Calculated properties

Task: estimate the r²SCAN result for Ti-site Hf (site 2 of 2) in MoWTi2C3 (space group P1, #1) (site fraction 1/8).
Answer: lattice constant a 3.061 Å, lattice constant b 5.300 Å, lattice constant c 5.283 Å, mean distance from the doped site to its 5 nearest neighbours 2.222 Å and change in volume per atom 1.708 %

Task: estimate the r²SCAN result for Bi-site Sn in Al2BiLaO6 (space group R32, #155) (site fraction 1/4).
Answer: lattice constant a 5.355 Å, lattice constant c 13.04 Å, mean distance from the doped site to its 3 nearest neighbours 2.292 Å and change in volume per atom -0.241 %

Task: estimate the r²SCAN result for Sn-site Lu in columbite-type SnO2 (site fraction 1/8).
Answer: lattice constant a 4.780 Å, lattice constant b 5.780 Å, lattice constant c 5.276 Å, mean distance from the doped site to its 6 nearest neighbours 2.184 Å and change in volume per atom 2.371 %

Q: What does r²SCAN give for N substituting for O (next to 1 H and 1 S) in H2CoSO5 (space group C2/c) (5% N)?
A: The lattice constant a is 6.854 Å, the lattice constant b is 7.687 Å, the lattice constant c is 7.388 Å, the mean distance from the doped site to its 2 nearest neighbours is 1.298 Å and the change in volume per atom is -0.451 %.

Q: What does HSE give for MgPbAsO4F (space group C2/c, #15)?
A: The lattice constant a is 6.938 Å, the lattice constant b is 9.266 Å, the lattice constant c is 7.273 Å, the density is 6.025 g/cm³, the mean distance to the nearest neighbour is 1.851 Å and the β of the conventional cell is 113.3 °.

Task: estimate the GGA-PBEsol result for IrNi3La2Ge4 (space group P-4m2, #115).
Answer: lattice constant a 4.145 Å and lattice constant c 9.889 Å

Task: estimate the HSE result for O-site H (site 3 of 4) in BaTeO4 (space group P21/c, #14) (site fraction 1/32).
Answer: lattice constant a 5.947 Å, lattice constant b 5.087 Å, lattice constant c 14.72 Å and change in volume per atom 0.781 %

Task: estimate the r²SCAN result for Pb substituting for Pt in RuPtNiAl3 (space group P4mm) (1 in 4).
Answer: lattice constant a 3.036 Å, lattice constant c 8.885 Å, mean distance from the doped site to its 14 nearest neighbours 2.905 Å and change in volume per atom 3.991 %

Q: What does GGA-PBEsol give for FeCr3 (space group R-3m, #166)?
A: The lattice constant a is 7.967 Å, the lattice constant c is 2.399 Å, the density is 8.002 g/cm³, the mean distance to the nearest neighbour is 2.399 Å and the shortest distance between two atoms is 2.399 Å.

Task: estimate the r²SCAN result for O-site N (next to 3 Cr and 1 Fe) in AlCr3FeMgO8 (space group R3m, #160) (site fraction 1/16) (remark: not the ground state).
Answer: lattice constant a 5.888 Å, lattice constant c 14.27 Å, mean distance from the doped site to its 4 nearest neighbours 1.957 Å and change in volume per atom -0.094 %

Task: estimate the HSE06+D3 result for Li2H6PtO6 (space group P-3, #147).
Answer: lattice constant a 5.311 Å, lattice constant c 4.463 Å, density 4.737 g/cm³, mean distance to the nearest neighbour 1.182 Å and mean spacing of the layers 4.463 Å
As measured, it has a = 5.341 Å.

Task: estimate the r²SCAN result for B-site Cr in low-pressure Mg3BN3 (site fraction 1/8).
Answer: lattice constant a 3.537 Å, lattice constant c 16.25 Å, mean distance from the doped site to its 2 nearest neighbours 1.754 Å and change in volume per atom 1.671 %

Q: What does r²SCAN give for Li-site Zn in MgLiH3 (space group R-3, #148) (site fraction 1/8)?
A: The lattice constant a is 4.995 Å, the lattice constant c is 13.38 Å, the mean distance from the doped site to its 6 nearest neighbours is 2.054 Å and the change in volume per atom is 1.474 %.

Task: estimate the HSE result for ZrGeO4 (space group C2/c, #15).
Answer: lattice constant a 6.877 Å, lattice constant b 10.55 Å and lattice constant c 4.863 Å

Task: estimate the r²SCAN result for Al3CuLa2 (space group P63/mmc, #194).
Answer: lattice constant a 5.810 Å and lattice constant c 8.745 Å

Task: estimate the GGA-PBEsol result for a (100) film of CaK2Br4 (film thickness ~12 Å, plane indexed on the ordered lattice).
Answer: lattice constant a 4.234 Å, lattice constant b 8.888 Å, mean distance to the nearest neighbour 2.980 Å and height between the outermost atoms 10.03 Å